Computed values

| formula | space group | method | remark | result | measured |
|---|---|---|---|---|---|
| GdCu3Al2 | Cmmm | r²SCAN | - | ρ_calc 7.02 g cm⁻³; energy relative to competing phases -24 meV atom⁻¹; atomization energy per atom 4.24 eV atom⁻¹; total DOS at the Fermi energy 0.39 per eV per atom | - |
| SrMgVN3 | P2_1 | a learned potential, on a structure that the potential relaxed and DFT didn't | - | volume after relaxation with a machine-learning interatomic potential instead of DFT 14.28 Å^3/atom; MLIP formation energy (MLIP-relaxed structure, no DFT relaxation) -1.040 eV atom⁻¹; ΔE_MLIP vs. competing phases (MLIP-relaxed, not DFT-relaxed) 35 meV atom⁻¹ | - |
| Ac2NiMnO6 | R-3 | HSE06 | - | formation enthalpy -2.7 eV atom⁻¹ | - |
| La4Mn3I | Im-3m | PBE | - | net magnetic moment μ 1.1 μB/atom | - |
| Eu(OH)Cl | P6_3mc | PBE | - | mean atomic volume 19 Å^3/atom | - |
| YPtIn | P-62m | r²SCAN | - | formation enthalpy -1.1 eV atom⁻¹ | - |
| FePt5Si | P4/mmm | r²SCAN | - | net magnetic moment μ 0.0 μB/atom | - |
| CaSmCrO4 | Cmc2_1 | r2SCAN+U | 4f moments left out | largest local moment 2.31 μ_B; magnetization 0.00 T; E(lowest non-FM order) − E(FM) -81 meV per magnetic atom | - |
| K3BiS4 | I-43m | PBE | - | mean atomic volume 31 Å^3/atom | - |
| SnBiAsTe | R3m | r2SCAN+rVV10 | - | mean atomic volume 30 Å^3/atom | - |
| MgMn6Ge6 | Cmmm | r²SCAN | the magnetic order is undecided | largest local moment 3.21 μ_B; magnetization 0.00 T; Fermi-level spin polarization magnitude 0.0 %; E(lowest non-FM order) − E(FM) -1 meV per magnetic atom | MgMn6Ge6 (P6/mmm): ordered moment = 2.02 μB (for Mn, 1.4 K, neutron powder diffraction), saturation moment per atom = 0.9385 μB (polycrystal, in a saturating field, 5 K, magnetisation at 9 T) |
| α-BaCu2Se2 | - | r²SCAN | - | K_0 63 GPa | - |
| Sr2SiS4 | Ama2 | r²SCAN | - | formation enthalpy -1.8 eV atom⁻¹ | - |
| La2MnO4 | I4/mmm | r²SCAN | - | mean atomic volume 14 Å^3/atom | - |
| Cs4Cu4Fe3S8 | I222 | r²SCAN | - | formation enthalpy -0.9 eV atom⁻¹ | - |
| TlCoCl3 | Pnma | r2SCAN+U | - | net magnetic moment μ 0.0 μB/atom | - |
| ThGeN3 | P2_1/c | HSE06 | - | theoretical E_g (direct) 1.62 eV | - |
| HoPt | Pm-3m | PBE | - | formation enthalpy -1.2 eV atom⁻¹ | HoPt (Pnma): formation enthalpy = -243.5 kJ/mol (298 K, high temperature calorimetry) |
| CsRbO | Pnma | r2SCAN+rVV10 | - | net magnetic moment μ 0.0 μB/atom | - |
| RbVCl3 | P6_3/mmc | r²SCAN | - | ρ_calc 3.12 g cm⁻³; energy relative to competing phases -44 meV atom⁻¹; atomization energy per atom 3.85 eV atom⁻¹ | - |
| Cd2AuGaO4 | P-3m1 | r²SCAN | - | ρ_calc 8.67 g cm⁻³; energy relative to competing phases 236 meV atom⁻¹; atomization energy per atom 3.55 eV atom⁻¹; total DOS at the Fermi energy 0.146 per eV per atom | - |
| NbVNi | R-3m | r²SCAN | the magnetic order is undecided | net magnetic moment μ 0.2 μB/atom | - |
| Rb3AuGe4 | Pmmn | r2SCAN+rVV10 | - | mean atomic volume 32 Å^3/atom | volume = 32.68 Å³/atom (diffraction) |
| BaCaGe | Pnma | r2SCAN+rVV10 | - | G 20 GPa; modulus of elasticity in tension 51 GPa | - |